DFT results

compound  symmetry  system  functional  mean atomic volume [Å3/atom]  lab value
WCrSi4  Cmmm  +0.8% biaxial strain in the (001) plane  PET-OMAD-S (machine-learned potential)  12.8  -
anatase TiO$_2$  -  -  CHGNet 0.3.0 (machine-learned potential)  11.7  volume = 11.35 Å³/atom (298 K, diffraction)
CrW$_3$O$_{12}$  Pmmm, orthorhombic  -  MACE-MPA-0 (machine-learned potential)  14.0  -
La3Mg  Pm-3m  -  SevenNet-l3i5 (machine-learned potential)  33.7  -